Simulation summary

GeO2Pt in R-3m by DFT (r2SCAN) → formation enthalpy -0.7 eV/atom
Al2RhRu in P4/mmm by DFT-PBEsol → formation enthalpy -0.9 eV/atom
CdSSeZn in P3m1 by PET-OMat-S (machine-learned potential) → formation enthalpy -0.7 eV/atom
Al2AsGaP2 in P3m1 by WC → formation enthalpy -0.5 eV/atom
α-GeTe by DFT-PBEsol → formation enthalpy -0.1 eV/atom; vs experiment: formation enthalpy = -7.8 kcal/mol (298 K)
Mo3N4Nb in P-6m2 by RPBE (remark: doubtful: it includes the strain energy of another functional's geometry) → formation enthalpy -0.6 eV/atom
Br4K2Pd in P4/mmm by DFT-PBEsol → formation enthalpy -1.3 eV/atom; vs experiment: formation enthalpy = -938.1 kJ/mol (298.15 K, National Bureau of Standards selected thermochemical value)
CMgNi3 in Pm-3m by DFT (LDA) → formation enthalpy -0.2 eV/atom
ordered Zr0.75Hf0.25 in Pm-3m by DFT-PBEsol → formation enthalpy 0.0 eV/atom
BeZnSeTe in P3m1 by PET-MAD-S 1.6 (machine-learned potential) → formation enthalpy -0.7 eV/atom
half-Heusler HfNiSi by DFT-PBEsol → formation enthalpy -0.9 eV/atom
3C-CSi by DFT-PBEsol → formation enthalpy -0.3 eV/atom; vs experiment: formation enthalpy = -65.3 kJ/mol (cubic, beta, 298.15 K)
Au3CsTe2 in P-3m1 by MS2 (remark: doubtful: it includes the strain energy of another functional's geometry) → formation enthalpy -0.3 eV/atom
Rh2Sr in Fd-3m by DFT-PBEsol → formation enthalpy -0.2 eV/atom
CaNiCl3 in Pm-3m by DFT-PBE → formation enthalpy -1.2 eV/atom
NbRuSi in F-43m by DFT (LDA) → formation enthalpy -0.3 eV/atom
YScAl2N4 in P4mm by DFT-PBE (remark: doubtful: it includes the strain energy of another functional's geometry) → formation enthalpy -1.5 eV/atom
Al3PAs2 in I-4m2 by PBEsol+D3 → formation enthalpy -0.5 eV/atom
RuZr3N4 in I4/mmm by DFT (r2SCAN) → formation enthalpy -1.4 eV/atom
C2TiV in P4/mmm by DFT (LDA) → formation enthalpy -0.7 eV/atom
ordered Hf0.25Zr0.75N in P4/mmm by DFT-PBE → formation enthalpy -1.8 eV/atom
CSe3Zn in R-3c by PBE+D3(BJ) (remark: doubtful: it includes the strain energy of another functional's geometry) → formation enthalpy 0.3 eV/atom
AlRu2Ti3 in P4/mmm by vdW-DF-C09 (remark: doubtful: it includes the strain energy of another functional's geometry) → formation enthalpy -0.6 eV/atom
Li3Zn2 in R-3m by DFT-PBEsol → formation enthalpy -0.2 eV/atom
CsCl-type OsTi by MACE-MPA-0 (machine-learned potential) → formation enthalpy -0.7 eV/atom
ordered Ta0.5Nb0.5P in P-6m2 by MACE-MPA-0 (machine-learned potential) → formation enthalpy -0.9 eV/atom
HgZnSTe in R3m by DFT (r2SCAN) → formation enthalpy -0.4 eV/atom
ScYGaN3 in P3m1 by PET-OMAD-S (machine-learned potential) → formation enthalpy -1.3 eV/atom
Al2LaSb2 in P-3m1 by DFT-PBE (remark: doubtful: it includes the strain energy of another functional's geometry) → formation enthalpy -0.3 eV/atom
ClCsO3 in R3m by MACE-MPA-0+D3(BJ) (machine-learned potential) → formation enthalpy -1.0 eV/atom; vs experiment: formation enthalpy = -412 kJ/mol, or -0.853 eV per atom (at 298 K)
TaTiWC3 in I4mm by DFT (r2SCAN) → formation enthalpy -0.6 eV/atom
Sr2PdO3 in Immm by DFT (LDA) (remark: doubtful: it includes the strain energy of another functional's geometry) → formation enthalpy -2.4 eV/atom